Simulation summary

| crystal | symmetry | system | expt. | functional | remark | result |
|---|---|---|---|---|---|---|
| tetragonal SnAl$_4$SiTe$_2$ | I$\bar{4}$ | -1% biaxial strain in the (001) plane | - | r2SCAN meta-GGA | - | average volume per atom 28.0 Å³/atom |
| Ni3FePt4 | P4/mmm | - | - | GGA-PBEsol | - | electronic density of states near the Fermi level (within about 0.2 eV) 1.326 states/eV per atom; electron spin polarization in an energy window around E$_F$ -40.12 %; modulus of rigidity (Hill average) 106.0 GPa; Young's modulus (Voigt–Reuss–Hill average) 277.8 GPa; C$_{11}$ 424.4 GPa; C$_{12}$ 136.2 GPa |
| monoclinic MoTi$_2$SiGe$_5$ | C2 | - | - | r2SCAN meta-GGA | - | heat of formation -0.32 eV/atom |
| Zr3Au | P4/mmm | - | - | r2SCAN+rVV10 | - | electronic density of states near the Fermi level (within about 0.2 eV) 0.733 states/eV per atom; mean carrier speed at the Fermi energy 2.940 10⁵ m/s |
| cubic TaGaBa$_2$O$_6$ | Fm$\bar{3}$m | - | - | SevenNet-l3i5 (machine-learned potential) | - | heat of formation -2.71 eV/atom |
| triclinic C$_{14}$H$_{12}$O$_8$S$_4$ | P$\bar{1}$ | +1% uniaxial strain along [001] | - | r2SCAN+D4 | - | conduction-band effective mass 3.19 m_e |
| Mn2CoGe | P4/mmm | +3% biaxial strain in the (001) plane | unstrained Mn2CoGe (F-43m): saturation moment per atom = 0.7475 μB (polycrystal, 5 K, SQUID) | GGA-PBEsol | - | net magnetic moment μ 1.35 μB/atom |
| RuCu3Al3 | R3m | +2% uniaxial strain along [11-20] | - | HSE06 hybrid DFT | - | calculated electronic band gap 0.00 eV |
| trigonal GaIn$_7$Te$_3$Se$_5$ | P3m1 | +1.5% biaxial strain in the (0001) plane | - | HSE06+D3 | - | calculated electronic band gap 0.50 eV |
| rhombohedral AlCoF6 | R-3 | - | - | PET-OMat-S (machine-learned potential) | - | C$_{44}$ 52.58 GPa; ν$_{VRH}$ 0.084; longitudinal wave speed c$_L$ in a polycrystal 4.999 km/s; v$_t$ (polycrystal) 3.369 km/s; Debye characteristic temperature from elastic data 479.1 K |
| trigonal CsGeBiI$_6$ | P$\bar{3}$1m | - | - | HSE06 hybrid DFT | - | calculated electronic band gap 0.92 eV |
| 3R-WS2 | R3m | +4.5% shear strain between [1-100] and [11-20] | unstrained WS2 (3R, R3m): optical gap = 2.07 eV | MN15 | - | calculated electronic band gap 3.11 eV |
| orthorhombic Sc$_2$Te$_3$ | Fddd | - | volume = 29.41 Å³/atom (298 K, diffraction) | PET-OMAD-S (machine-learned potential) | - | average volume per atom 28.5 Å³/atom |
| monoclinic Ba$_2$ZnAsBi | P2$_1$/m | -3% biaxial strain in the (010) plane | - | B1WC | - | calculated electronic band gap 0.89 eV |
| hexagonal CuCoSb$_3$ | P6$_3$mc | - | - | r2SCAN meta-GGA | - | density 8.024 g/cc; mean nearest-neighbour distance 2.640 angstrom; a 4.229 angstrom; lattice constant c 13.03 angstrom; average first-shell bond length around the Sb site 2.703 angstrom |
| tetragonal Ni$_4$Co | I4/m | - | - | GGA-PBEsol | - | a 5.476 angstrom; lattice constant c 3.457 angstrom; density 9.411 g/cc; mean nearest-neighbour distance 2.438 angstrom; minimum first-shell distance around Co 2.445 angstrom; distance from Co to its farthest first-shell neighbor 2.446 angstrom |
| Sc2Ni9Ga | P4/mmm | +2.4% biaxial strain in the (001) plane | - | GGA-PBEsol | doubtful: the run may have ended in a false, metastable or unconverged electronic or spin state | lattice constant c 10.36 angstrom; strain perpendicular to the (001) plane -3.302 % |
| orthorhombic Zn$_6$Te$_5$O | I222 | - | - | r2SCAN meta-GGA | - | heat of formation -0.47 eV/atom |
| RbPbCl3 | R-3 | +1.6% biaxial strain in the (11-20) plane, other dimensions held | - | HSE06 hybrid DFT | - | calculated E$_g$ (direct) 4.786 eV; strain energy 1.230 meV atom⁻¹; mean in-plane stress (negative in compression) 0.415 GPa |
| Ta4Ti3W | P4/mmm | - | - | r2SCAN meta-GGA | - | density 12.56 g/cc; mean nearest-neighbour distance 2.809 angstrom; a 3.234 angstrom; lattice constant c 13.29 angstrom; average of the 8 shortest interatomic distances from the Ti site 2.844 angstrom |
| monoclinic SnHf$_2$SSe$_5$ | Cm | - | - | HSE06+D3(BJ) | - | calculated E$_g$ (direct) 1.164 eV |
| orthorhombic FeMg$_2$PN$_4$ | Fmm2 | - | - | MACE-MPA-0 (machine-learned potential) | - | heat of formation -0.58 eV/atom |
| tetragonal MnMgSe$_2$ | P$\bar{4}$m2 | - | - | PBEsol+SOC | - | calculated electronic band gap 0.68 eV |
| tetragonal Rb$_2$GeBr$_4$ | I4/mmm | on the lattice of Cs2GeBr4 | - | GGA-PBEsol | - | bulk modulus K 12 GPa |
| hexagonal As$_2$O$_5$ | P6$_3$/mmc | - | - | PBEsol+D3(BJ) | - | m$_h$* (harmonic average over directions) 1.796 m_e |
| MgCl2 | - | sheet, +1% biaxial strain in its plane | - | HSE12s | doubtful | m$_h$* (harmonic average over directions) 1.016 m_e |
| monoclinic AgLi$_5$Se$_4$ | C2/m | - | - | r2SCAN meta-GGA | - | electronic density of states near the Fermi level (within about 0.2 eV) 0.127 states/eV per atom |
| orthorhombic GaIn$_5$As$_3$Sb$_3$ | Pmm2 | +1.5% biaxial strain in the (100) plane, other dimensions held | - | GGA-PBEsol | doubtful | absorption index k at 589 nm 1.734 |
| LiAu4 | Immm | - | - | SevenNet-l3i5 (machine-learned potential) | - | modulus of rigidity (Hill average) 22.18 GPa; Young's modulus (Voigt–Reuss–Hill average) 61.98 GPa; ν$_{VRH}$ 0.398; longitudinal wave speed c$_L$ in a polycrystal 2.915 km/s; v$_t$ (polycrystal) 1.203 km/s; Debye characteristic temperature from elastic data 156.9 K |
| tetragonal Zn$_8$Si | I4/mmm | - | - | PET-OMAD-S (machine-learned potential) | - | heat of formation 0.07 eV/atom |
| monoclinic Bi$_2$STe$_2$ | P2/m | - | Bi2STe2 (R-3m): volume = 32.29 Å³/atom (diffraction) | DFT-LDA | - | average volume per atom 30.1 Å³/atom |
| trigonal PdCsO$_6$Cl | P312 | - | - | MS2 | - | calculated E$_g$ (direct) 2.220 eV |